Computed values

Task: estimate the HSE06+D3 result for a sheet of HfZrSnS6 [R3] (2 layers).
Answer: electron affinity 5.7 eV

As measured, ZrS2 (P-3m1) has an ionisation energy of 6.9 eV (single crystal, (001) face, photoemission threshold).
Task: estimate the MS2 result for a sheet of ZrS2 [R-3m] (5 layers).
Answer: ionisation energy 6.7 eV

Experimentally, Co2Al5 (P63/mmc) has a formation enthalpy of -70 kcal/mol (298 K).
Q: What does MS0 give for Co2Al5 [P63/mmc] (remark: doubtful: it includes the strain energy of another functional's geometry)?
A: The E_f is -0.5 eV/atom.

Q: What does DFT-HSE06 give for a neutral As vacancy defect (VAs) in AsBe2PSr [I4mm] (periodic cell with 25 atoms)?
A: The calculated max. energy gap near E_F is 1.063 eV and the calculated E_gap (HOMO-LUMO) is 0.000 eV.

Q: What does r²SCAN+D3(BJ) give for orthorhombic CuGeO3?
A: The E_f is -1.4 eV/atom.

Task: estimate the TM result for As-site P (PAs) in As2MgPd7Te2 [I4/mmm] (1 out of 4) (remark: doubtful: it includes the strain energy of another functional's geometry).
Answer: substitution energy E_sub -0.2 eV

Q: What does DFT-PBEsol give for Ba4Cd3Mg [Im-3m]?
A: The cell volume per atom is 36 Å3/atom.

Task: estimate the DFT-r2SCAN result for a (100) thin film of BeSiTe4Tl2 (roughly 8 angstroms thick, using the ordered phase's crystallographic axes, outermost tellurium atoms replaced by sulfur).
Answer: electron affinity 4.9 eV

Q: What does DFT-PBEsol give for O-site F (FO) (site 3 of 3) in O3W [P212121] (1 out of 24) (remark: doubtful)?
A: The substitution energy E_sub is -1.2 eV.

Q: What does HSE03 give for Cu2GePd6 [P-62m]?
A: The calculated bandgap energy is 0.0 eV.

Task: estimate the MACE-MPA-0 (machine-learned potential) result for Br5Ca4P [C2/m].
Answer: frequency of the lowest Γ-point optical mode (negative values denote imaginary frequencies) 44.34 cm^-1

Task: estimate the MACE-MPA-0 (machine-learned potential) result for a neutral N vacancy defect (VN) in Ge3NTi5 [P63/mcm] (36-atom host supercell, chemical potentials taken from the elemental phases).
Answer: formation energy 2.6 eV